Calculated properties

I2N2NbY (space group P21/m)
functional: r2SCAN+D4
formation energy from the elements: -1.40 eV per atom

BaRu2O6 (space group P63/mcm)
functional: r²SCAN
formation energy from the elements: -1.67 eV per atom

BaCuLaO5Tl (space group P4mm)
functional: r²SCAN
formation energy from the elements: -2.10 eV per atom

CeOs2Si2 (space group I4/mmm)
functional: PBE
formation energy from the elements: -0.70 eV per atom

ScNiSi3 (space group Cmmm)
functional: r²SCAN
formation energy from the elements: -0.64 eV per atom

AlCLa3 (space group Pm-3m)
functional: r2SCAN+rVV10
formation energy from the elements: -0.28 eV per atom

Ag3Yb5 (space group I4/mcm)
functional: r²SCAN
formation energy from the elements: -0.29 eV per atom

CoLi2NiO4 (space group P2/m)
functional: r²SCAN
formation energy from the elements: -1.65 eV per atom

B2Mo2Ru (space group P4/mbm)
functional: r²SCAN
formation energy from the elements: -0.31 eV per atom

FeI6Nb (space group P-31m)
functional: r2SCAN+U
formation energy from the elements: -0.50 eV per atom

F3Lu (space group R-3)
functional: r2SCAN+D4
formation energy from the elements: -4.19 eV per atom
measured: F3Lu (Pnma): formation enthalpy = -1680 kJ/mol

ordered NbI1.5Br2.5 (space group Cm)
functional: r2SCAN+rVV10
formation energy from the elements: -0.86 eV per atom

HfMnO3 (space group R32)
functional: r²SCAN
formation energy from the elements: -2.98 eV per atom

Pb3BeO4 (space group P21)
functional: HSE06
formation energy from the elements: -1.33 eV per atom

CrGaMnOs (space group F-43m)
functional: r²SCAN
formation energy from the elements: -0.18 eV per atom

thorite (O4SiTh)
functional: r2SCAN+U+rVV10
formation energy from the elements: -3.70 eV per atom
measured: formation enthalpy = -2144 kJ/mol (powder, 298 K, oxide melt solution calorimetry)